LaAuGe (P6₃/mmc) by PBE → volume 24 Å³/atom; vs observed: LaAuGe (P63mc): volume 23.45 Å³/atom (diffraction)
MgAuGa (F-43m) by r2SCAN → volume 20 Å³/atom; vs observed: MgAuGa (P-62m): volume 17.62 Å³/atom (296 K, diffraction)
Ti₂VIr₃Ga₃ (P6₃/mcm) by PBE → volume 15 Å³/atom
Be2NbN3 (Cc) by r2SCAN → volume 10 Å³/atom
CsPbLaF₆ (Cmcm) by PBE → volume 20 Å³/atom
Cs₂Sn₅Xe₃S₁₀ (C2/m) by r2SCAN → volume 29 Å³/atom
EuTh₂As₂ (R-3m) by r2SCAN → volume 30 Å³/atom
YAgSe2 (I41md) by HSEsol → volume 24 Å³/atom
Zr₂Fe₃Ga (R-3m) by PBE → volume 15 Å³/atom
CsSnBSe₃ (P-1) by r2SCAN → volume 34 Å³/atom
BeAuF₄ (I4/mcm) by r2SCAN+rVV10 → volume 14 Å³/atom
Rb2HfBr6 (Fm-3m) by PBE → volume 37 Å³/atom
Y₂MnFeO₆ (P2₁/c) by r2SCAN → volume 11 Å³/atom
Rb₂I₃Br₃ (Pmn2₁) by r2SCAN+rVV10 → volume 38 Å³/atom
VCo₂B₄ (Immm) by r2SCAN → volume 8 Å³/atom
Mg₄Ni₃O₈ (I4/mmm) by r2SCAN → volume 10 Å³/atom
V₄Co₁₁Si₅ (I4/m) by r2SCAN → volume 11 Å³/atom
HfPdAl (P-62m) by r2SCAN → volume 17 Å³/atom
tetragonal BiOBr (P4/nmm) by HSEsol → volume 21 Å³/atom; vs observed: volume 20.64 Å³/atom (diffraction)
BiZrO3F3 (R3), no spin by r2SCAN → volume 15 Å³/atom
TaCoNi (Imma) by r2SCAN → volume 13 Å³/atom
Rb₃TaTe₄ (Cmc2₁) by PBE → volume 45 Å³/atom
Ba₂FeTaO₆ (Fm-3m) by r2SCAN+U → volume 13 Å³/atom
ZrTi₈ (P6/mmm) by r2SCAN → volume 18 Å³/atom
GdIr2 (Fd-3m) by PBE → volume 18 Å³/atom; vs observed: volume 17.93 Å³/atom (diffraction)
CsMg4Sb3 (P4/mmm), no spin by PBE → volume 33 Å³/atom
YbUTa₃Ge₄ (P2₁) by r2SCAN → volume 19 Å³/atom
V₂O₅ (I2₁3) by r2SCAN → volume 20 Å³/atom; vs observed: V2O5 (Pmmn): volume 12.65 Å³/atom (diffraction)
BrCl (P2) by r2SCAN+rVV10 → volume 32 Å³/atom
Ga₃IrSe₃ (R3m) by r2SCAN+rVV10 → volume 21 Å³/atom
tetragonal EuTiO₃ by PBE → volume 12 Å³/atom; vs observed: EuTiO3 (Pm-3m): volume 11.91 Å³/atom (diffraction)
chalcopyrite CuAlSe2 (I-42d) by r2SCAN → volume 22 Å³/atom; vs observed: volume 21.54 Å³/atom (diffraction)